Computed values

MgCdZn₂Se₄ (I-42m, #121) / vdW-DF2 / volume per atom: 28 Å³/atom
ordered Ge₀.₁₂₅Si₀.₈₇₅ (R3, #146) / PET-OMat-S (machine-learned potential) / volume per atom: 19 Å³/atom
SrCuGe3 (I4mm) / OFR2 / DOS near E_F (about ±0.2 eV): 0.224 states/eV per atom
YHf2TaO8 (I-4m2) / DFT-LDA / calculated electronic band gap: 3.2 eV
HfTiN₂Br₂ (P2/m, #10) / PBEsol+DMFT / largest long-lived d-shell local moment in the paramagnetic state: 0.045 Bohr magnetons / largest unscreened (instantaneous) d-shell local moment: 1.307 Bohr magnetons
WMo₅ (Cmmm, #65) / GGA-PBEsol / lowest optical-branch frequency at the BZ center (negative for an imaginary mode): 129.1 cm-1
Bi₂SeO₆ (Ccce, #68) / GGA-PBEsol / G_H: 43.71 GPa / Hill-averaged Young's modulus: 116.3 GPa / VRH Poisson's ratio: 0.330 / v_L (polycrystal): 4.663 km s⁻¹ / polycrystalline shear wave velocity: 2.348 km s⁻¹
AlIn₃NP₂As (Pm, #6) / HSE (remark: doubtful: it includes the strain energy of another functional's geometry) / enthalpy of mixing ΔH_mix from the Pm end members Al₄NP₂As and In₄NP₂As: 69.56 meV per atom
tetragonal BaO2 (I4/mmm), +1.5% uniaxial strain along [001] / r²SCAN (remark: without LO-TO splitting) / highest-frequency Γ mode without LO–TO splitting: 898 cm-1 [experiment: unstrained BaO2 (I4/mmm): highest zone-centre phonon = 843 cm⁻¹ (powder, Raman)]
LiMg2Hf3Ir6 (Immm) / r2SCAN+rVV10 / formation energy: -0.8 eV/atom
Sc₂SbBi (P6₃/mmc, #194), +1% biaxial strain parallel to (0001) / HSE (remark: without LO-TO splitting) / highest-frequency Γ mode without LO–TO splitting: 258 cm-1
Cs₂SrZnBr₆ (Fm-3m, #225) / AM05+U (remark: doubtful) / m_h* (harmonic average over directions): 1.348 m0